Computed values

Calculations on SmAlH6 [R-3m, No. 166] with DFT-PBEsol yield a density of 4.485 g/cc, an average nearest-neighbor distance of 1.800 Å, a lattice constant a of 6.238 Å, a unit-cell edge length c of 6.046 Å and a mean distance between the samarium site and the 12 closest atoms of 2.300 Å.
Calculations on delafossite PtCoO2 (-1% uniaxial strain along [1-100]) with DFT-PBEsol yield a volume per atom of 10.0 Å³/atom.
With SOGGA11, we obtain for Sr2InBi5 [Cmmm] a DOS within ~0.2 eV of EF of 0.593 states/eV per atom.
Calculations on CdNi4Ga3 [R-3m, No. 166] with MACE-MPA-0 (machine-learned potential) yield a volume per atom of 13.2 Å³/atom.
With DFT-PBEsol, we obtain for DyCu2Si2 [I4/mmm] a lattice constant a of 3.925 Å, a unit-cell edge length c of 9.934 Å, a density of 7.504 g/cc, an average nearest-neighbor distance of 2.482 Å, a smallest first-neighbour distance of copper of 2.362 Å and a maximum first-shell bond length around copper of 2.362 Å. When it is measured, a = 3.965, c = 9.962 Å (ThCr2Si2 type, powder, 300 K, X-ray diffraction).
Calculations on TaNb2Mo8 [C2/m, No. 12] (-1% biaxial strain in the (001) plane) with PET-OMat-S (machine-learned potential) yield an energy difference ΔE with respect to the unstrained lattice of 3.398 meV atom⁻¹ and a mean biaxial stress (tension positive) of -3.283 GPa.
Calculations on C6H8N3O5Re [P-1] (at 6 GPa) with rVV10 yield a volume per atom of 8.4 Å³/atom. When C6H8N3O5Re (P-1) at ambient pressure is measured, the volume is 10.56 Å³/atom (292 K, diffraction).
Calculations on SrAs4O6Br2 [I4/mmm, No. 139] with rVV10 yield an E_form of -1.29 eV/atom.
With DFT-r2SCAN, we obtain for Sr4Te3S [Pm-3m, No. 221] (+2% uniaxial strain along [001]) a volume per atom of 36.0 Å³/atom.
Calculations on ScLiAlSn [Pmmm, No. 47] with DFT-PBEsol (remark: without LO-TO splitting) yield a maximum zone-center phonon frequency (no LO-TO splitting) of 369 cm-1.
With DFT-PBEsol, we obtain for InCuGaF6 [P312, No. 149] a volume per atom of 13.9 Å³/atom.
With DFT-PBEsol, we obtain for CoAu5 [P4/mmm, No. 123] a magnetic moment per atom of 0.30 Bohr magnetons per atom.
With DFT-PBEsol, we obtain for InAl3P3Sb [Pmm2] (+1% uniaxial strain along [001]) (remark: doubtful) a hole effective mass mh* harmonically averaged over directions of 0.249 m_e.
Calculations on TaGeNi12Ga2 [I4/mmm, No. 139] (-4.5% biaxial strain in the (001) plane) with DFT-r2SCAN yield a strain perpendicular to the (001) plane of 5.644 %.
With DFT-r2SCAN, we obtain for MnPtGe [P6_3/mmc, No. 194] a magnetic moment per atom of 1.39 Bohr magnetons per atom. Experimentally, MnPtGe (P-62c) has a saturation moment per atom of 1.1 μB (powder, 1.8 K, SQUID magnetometry).
Calculations on Ti2Co3Ir [R-3m, No. 166] with DFT-PBEsol yield a DOS within ~0.2 eV of EF of 1.373 states/eV per atom.
Calculations on BaYPdNiO5 [P4mm, No. 99] with r2SCAN-L yield a volume per atom of 13.0 Å³/atom.
Calculations on KHg2F5 [Immm, No. 71] with DFT-r2SCAN yield a B0 of 56 GPa.
With DFT-r2SCAN, we obtain for ZnSnGePAs [P1, No. 1] (+1% biaxial strain in the (001) plane) an energy difference ΔE with respect to the unstrained lattice of 1.835 meV atom⁻¹ and a mean biaxial stress (tension positive) of 1.324 GPa.
Calculations on ScPd4ZnGa2 [Immm, No. 71] with DFT-PBEsol yield a volume per atom of 14.8 Å³/atom.
With rMS-RPBEl, we obtain for Hf4GaC2Te [P-6m2] an E_form of -0.83 eV/atom.
Calculations on CsPdO6Br [P312, No. 149] with SevenNet-l3i5 (machine-learned potential) yield an elastic stiffness coefficient c44 of 8.02 GPa, a ν (Hill average) of 0.331, a longitudinal sound speed in the polycrystalline material of 3.916 km/s, a speed of sound (shear waves, polycrystal) of 1.966 km/s and an elastic-constant Debye temperature TD of 252.9 K.
Calculations on SmS2 [P2_1/c, No. 14] with PET-OMat-S (machine-learned potential) yield an E_form of -1.75 eV/atom.
Calculations on Sr2TeSe2 [I4/mmm, No. 139] with LAK yield a conduction-band effective mass of 0.34 m_e.